* tetragonal CoNi3 [I4/mmm]: r2SCAN+rVV10 volume 10.5 Å³ per atom
* rhombohedral Lu3AlTe6 [R-3]: MACE-MPA-0 (machine-learned potential) volume 31.9 Å³ per atom
* cubic Ag4HF3 [Pm-3m]: PET-MAD-S 1.6 (machine-learned potential) volume 14.3 Å³ per atom
* Ag3BiSe4 [Pmm2]: r²SCAN volume 28.4 Å³ per atom
* monoclinic TiMo2Si3Ge3 [C2], uniaxial strain ε = +2.4% along [010]: GGA-PBEsol volume 14.4 Å³ per atom
* tetragonal Ag2SrSnSe4 [I-42m]: GGA-PBEsol volume 26.0 Å³ per atom
* trigonal InHBrI [P3m1]: r2SCAN+D3(BJ) volume 23.2 Å³ per atom
* brannerite-type zinc metavanadate [C2/m], uniaxial strain ε = +2% along [001]: r²SCAN volume 11.2 Å³ per atom [observed: unstrained ZnV2O6 (C2): volume = 11.07 Å³/atom (diffraction)]
* tetragonal RuNiAl2 [P4/mmm]: r²SCAN volume 12.6 Å³ per atom
* hexagonal HoTeH [P-6m2]: PET-OMat-S (machine-learned potential) (remark: not the ground state) volume 19.2 Å³ per atom
* tetragonal Ti2Co4AlIr [P4/mmm]: GGA-PBEsol volume 12.0 Å³ per atom
* Cu2Al5 [R-3m], +0.8% biaxial strain in the (0001) plane: EAM (force field) volume 15.5 Å³ per atom
* tetragonal Pb4CdSe5 [I4/mmm]: MACE-MPA-0 (machine-learned potential) volume 29.0 Å³ per atom
* orthorhombic Ag2ScAsSe4 [Imma]: N12 volume 21.0 Å³ per atom
* monoclinic Cd5ZnS2Te4 [Cm]: GGA-PBEsol volume 29.7 Å³ per atom
* trigonal Hf2SnS4Se2 [P3m1], under biaxial strain of +1.5% in the (0001) plane: LDA volume 22.5 Å³ per atom
* rhombohedral Ag3HgSe2 [R32]: SevenNet-l3i5 (machine-learned potential) (remark: doubtful: it relaxed to a cell whose proportions differ from the given one's by over 8%) volume 23.4 Å³ per atom
* Sr2Pt4Ga3Al [P-4m2], -1% uniaxial strain along [001]: r²SCAN volume 19.5 Å³ per atom
* tetragonal Sr2IrPt3In4 [P-4m2], at 3 gigapascals: HSE volume 22.3 Å³ per atom
* rhombohedral Mg3CdZn3O7 [R3m], under biaxial strain of -2.4% in the (0001) plane: r²SCAN volume 12.0 Å³ per atom
* orthorhombic SrPb2Te3 [Immm]: PET-OMat-S (machine-learned potential) volume 36.4 Å³ per atom
* hexagonal LaYNi4Ga2 [P-6m2], under biaxial strain of +1.2% in the (0001) plane: LDA volume 16.4 Å³ per atom
* monoclinic Li7Mg5Ni4Ag2 [Cm], under biaxial strain of -1% in the (001) plane: GGA-PBEsol volume 14.6 Å³ per atom
* cubic UPd4Sn [F-43m]: GGA-PBEsol volume 17.5 Å³ per atom